| crystal | symmetry | system | functional | result | observed |
|---|---|---|---|---|---|
| rock-salt titanium monocarbide | - | - | DFT (LDA) | DOS within ~0.2 eV of EF 0.151 states/eV per atom; ⟨vF⟩ 5.573 10⁵ m/s | - |
| blue gold (AuIn₂) | - | external pressure of 4 GPa | optB88-vdW | DOS within ~0.2 eV of EF 0.341 states/eV per atom; ⟨vF⟩ 11.76 10⁵ m/s | - |
| fluorite-type lanthanum dihydride | - | - | DFT-PBE | DOS within ~0.2 eV of EF 0.329 states/eV per atom; ⟨vF⟩ 4.944 10⁵ m/s | - |
| aluminum (Al) | #225 | external pressure of 20 GPa | DFT-PBEsol | DOS within ~0.2 eV of EF 0.332 states/eV per atom; ⟨vF⟩ 14.85 10⁵ m/s; direction-averaged ωp 12.41 eV; ⟨ρλ⟩ (orientational average) 5.214 10⁻¹⁶ Ω m² | Al (Fm-3m) at ambient pressure: plasma energy = 12.3 eV (Drude fit to optical data), product of resistivity and mean free path = 7.6 10⁻¹⁶ Ω m² (single crystal, by Fuchs' model, residual resistivity against thickness) |